Calculated properties

Q: What does vdW-DF-cx give for Ba₂LaCoO₆ (Fm3̄m)?
A: The density of states within about 0.2 eV of the Fermi energy is 0.543 states/eV per atom, the spin polarisation near the Fermi level is -99.00 % and the largest on-site spin moment is 1.295 μ_B.

Q: What does DFT (PBEsol) give for Ba₂Cu₂PAs (P6̄m2) (+1.5% biaxial strain in the (10-10) plane)?
A: The density of states within about 0.2 eV of the Fermi energy is 0.178 states/eV per atom, the strain energy per atom is 3.687 meV atom⁻¹ and the average in-plane stress (tensile positive) is 1.767 GPa.

Q: What does r²SCAN+D3(BJ) give for C₆H₈Cl₆Cu₂N₄ (P1̄) (-2.4% biaxial strain in the (001) plane) (remark: not the ground state)?
A: The volume is 12 Å3/atom.
Measurements on unstrained C6H8Cl6Cu2N4 (P-1) find a volume of 13.16 Å³/atom (293 K, diffraction).

Task: estimate the PET-OMat-S (machine-learned potential) result for Y₂Pt₁₀In₃Ga (Amm2).
Answer: enthalpy of formation -0.7 eV per atom

Q: What does HSE12s give for ω-Ti (+1% uniaxial strain along [0001])?
A: The mean Fermi velocity ⟨v_F⟩ is 2.139 10⁵ m/s, the strain energy per atom is 1.742 meV atom⁻¹ and the uniaxial stress (tension positive) is 3.105 GPa.

Q: What does r2SCAN meta-GGA give for La₃Pd₄Hg₄ (Immm)?
A: The enthalpy of formation is -0.7 eV per atom.

Q: What does r2SCAN meta-GGA give for brownmillerite-type Sr₂In₂O₅ (+1.6% biaxial strain in the (100) plane)?
A: The volume is 16 Å3/atom.
Experimentally, unstrained Sr2In2O5 (Ima2) has a volume of 15.46 Å³/atom (diffraction).

Q: What does WC give for TiIrCoCu (F4̄3m)?
A: The density of states within about 0.2 eV of the Fermi energy is 1.118 states/eV per atom, the mean Fermi velocity ⟨v_F⟩ is 2.046 10⁵ m/s, the spin polarisation near the Fermi level is -52.98 % and the largest on-site spin moment is 0.651 μ_B.

Task: estimate the rVV10 result for Ni2BrCl3 (P-1) (P-1 order with 50% unlike pairs) (remark: doubtful: it relaxed to a cell whose proportions differ from the given one's by over 8%).
Answer: Hill-averaged shear modulus G_H 9.97 GPa, Young's modulus (Voigt–Reuss–Hill average) 26.46 GPa, maximum zone-centre phonon frequency ω_max of the modelled cell 346.6 cm-1, ΔE relative to the P1 ordered structure (50% unlike pairs) -0.995 meV atom⁻¹ and Poisson's ratio (Hill) 0.327

Task: estimate the r²SCAN+rVV10 result for SnGeSe2 (P21/c).
Answer: enthalpy of formation -0.3 eV per atom

Q: What does r²SCAN+D4+SOC give for Cu₂Te (Cmcm) (+2% biaxial strain in the (010) plane)?
A: The volume is 20 Å3/atom.

Q: What does r²SCAN+D3(BJ) give for C14H10P2 (P21/c)?
A: The volume is 11 Å3/atom.

Q: What does optPBE-vdW give for Mn₂IrCo₂PdAl₂ (Imma) (remark: doubtful: it includes the strain energy of another functional's geometry)?
A: The enthalpy of formation is -0.4 eV per atom.

Task: estimate the DFT (PBEsol) result for Sc2GaAlN4 (I-4) (-3% uniaxial strain along [110]) (remark: without LO-TO splitting).
Answer: maximum zone-center phonon frequency (no LO-TO splitting) 653 cm-1

Task: estimate the r2SCAN meta-GGA result for W₃MoGe₂Si₆ (Pm) (+1% uniaxial strain along [010]).
Answer: calculated E_gap 0.0 eV

Q: What does PET-MAD-S 1.6 (machine-learned potential) give for GeSnSTe (P4/mmm)?
A: The enthalpy of formation is -0.1 eV per atom.